DFT results

rock-salt RbH (Fm-3m) was studied in HSEsol, where its cell parameter a equals 5.927 Å. Experiment gives it a = 6.04 Å (NaCl type (B1)).

Within DFT (LDA), Ir is found to have a cell volume per atom of 13.8 Å^3/atom. Experiment gives Ir (Fm-3m) a volume of 14.15 Å³/atom (diffraction).

Within SCAN, tetragonal WSi2 (#139) is found to have a K_0 of 235 GPa. In the lab, WSi2 (I4/mmm) shows a bulk modulus of 222 GPa.

Within PBE+D3, AuCl3 (#14) is found to have a cell parameter a of 6.481 Å, a unit-cell edge length b of 11.033 Å, a c-axis length of 6.551 Å and a lattice parameter β of 114.36 °. Experimentally, it has a = 6.57, b = 11.04, c = 6.44 Å (X-ray cell quoted from Acta Cryst. 11, on the paper's own axes).

Ni3Sn-type LaAl3 was studied in RPBE, where its cell volume per atom equals 22.9 Å^3/atom.

NaYTe4O10 (P42/nbc) was studied in SCAN, where its calculated E_g (direct) equals 3.61 eV.

Within HSE06, corrected for spin-orbit coupling, wurtzite MgTe (P63mc) is found to have a calculated bandgap energy of 3.02 eV. When it is measured, the band gap is 3.49 eV (β, wurtzite, direct).

alpha-Ti3AlC2 was studied in PBE0, where its cell parameter a equals 3.055 Å and its c-axis length equals 18.502 Å. When Ti3AlC2 (P63/mmc) is measured, a = 3.07 Å (powder, X-ray diffraction).